First-principles data

According to PET-MAD-S 1.6 (machine-learned potential), trigonal ordered Sn₀.₀₆₂₅Ge₀.₇₅Si₀.₁₈₇₅ (P3m1) (-1.5% biaxial strain parallel to (0001)) has a volume of 23 Å³ per atom. According to PET-OMat-S (machine-learned potential), Ir2PtCuAl2 (C2) has a volume of 14 Å³ per atom. At the GGA-PBEsol level, monoclinic ordered Sc₀.₂₅Ga₀.₂₅Al₀.₅N (Cm) (uniaxial strain ε = -2% along [001]) shows a volume of 12 Å³ per atom. According to GGA-PBEsol, Na3PO4 (I-42m) has a volume of 14 Å³ per atom. At the LDA level, hexagonal intermetallic MnSn (P6/mmm) shows a volume of 17 Å³ per atom. According to PET-OMAD-S (machine-learned potential), cubic barium scandium vanadium oxide (Ba₂ScVO₆) (Fm3̄m) has a volume of 13 Å³ per atom. Experiment gives Li2CO3 (C2/c) a volume of 9.74 Å³/atom (diffraction). At the r²SCAN level, monoclinic Li₂CO₃ shows a volume of 10 Å³ per atom. According to PET-OMat-S (machine-learned potential), tetragonal Sn₄MgSeTe₄ (I4mm) has a volume of 31 Å³ per atom. According to OFR2, orthorhombic intermetallic Sr₂Au (Pnnm) (-1.2% biaxial strain parallel to (010)) has a volume of 40 Å³ per atom. At the PET-OMat-S (machine-learned potential) level, tetragonal ordered Mg₀.₅Zn₀.₅O (P4/mmm) (at p = 5 GPa) shows a volume of 10 Å³ per atom. According to PBEsol+D3(BJ), rhombohedral ordered Mg₀.₂Cd₀.₂Hg₀.₆S (R3m) (-4.5% biaxial strain parallel to (101̄0)) has a volume of 23 Å³ per atom. According to r²SCAN, tetragonal intermetallic MgFePt₂ (P4/mmm) has a volume of 15 Å³ per atom.